| formula | space group | system | measured | theory | result |
|---|---|---|---|---|---|
| monoclinic Pb1 S1 Se1 Sn1 | P2/m, no. 10 | biaxial ε∥ = -1.6%, (010) plane | - | DFT (r2SCAN) | lattice constant a 7.231 Å; b 4.300 Å; c 7.233 Å; density ρ 6.844 g cm⁻³; ⟨dNN⟩ 2.936 Å; shortest S nearest-neighbour distance 2.918 Å |
| B3 beryllium telluride | - | - | a = 5.627 Å (zincblende), density 5.09 g/cm³ (zincblende, calculated (X-ray) density) | DFT (r2SCAN) | lattice constant a 5.663 Å; density ρ 4.998 g cm⁻³; ⟨dNN⟩ 2.452 Å; shortest interatomic distance involving Be 2.452 Å |
| rhombohedral As1 Ga2 In3 Sb4 | R3m, no. 160 | - | - | DFT (r2SCAN) | lattice constant a 4.453 Å; c 54.68 Å; density ρ 5.548 g cm⁻³; ⟨dNN⟩ 2.668 Å |
| monoclinic As1 Ge2 Hg2 P3 | C2, no. 5 | - | - | DFT (r2SCAN) | lattice constant a 12.42 Å; b 5.771 Å; c 5.802 Å; density ρ 6.420 g cm⁻³; ⟨dNN⟩ 2.405 Å; conventional-cell β 117.4 ° |
| trigonal La1 O6 Pt1 Sb1 | P312, no. 149 | - | - | DFT (r2SCAN) | lattice constant a 5.273 Å; c 5.214 Å; density ρ 7.296 g cm⁻³; ⟨dNN⟩ 2.050 Å |
| monoclinic Au1 Sn2 | C2/c, no. 15 | - | Au1 Sn2 (ε, orthorhombic, Pbca): density 10.07 g/cm³ | DFT (PBEsol) | lattice constant a 8.199 Å; b 7.882 Å; c 5.314 Å; density ρ 10.36 g cm⁻³; ⟨dNN⟩ 2.800 Å; conventional-cell β 125.8 ° |
| monoclinic Ge2 In1 O7 Y1 | C2, no. 5 | - | - | hybrid DFT (HSE06) | lattice constant a 6.847 Å; b 8.960 Å; c 4.917 Å; density ρ 5.181 g cm⁻³; ⟨dNN⟩ 1.827 Å; conventional-cell β 101.6 ° |
| rhombohedral Ba3 O9 Sc4 | R-3, no. 148 | - | - | hybrid DFT (HSE06) | lattice constant a 5.781 Å; c 23.78 Å; density ρ 5.325 g cm⁻³; ⟨dNN⟩ 2.192 Å |